{"formula": "delafossite copper gallium oxide", "sg": "R-3m", "case": "sheared by +3.38% between the [1-100] and [0001] axes", "xc": "evGW0@PBEsol", "theoretical bandgap [eV]": 2.32, "observed": "unstrained CuGaO2 (R-3m): band gap 2.55 eV (powder, optical absorption)"}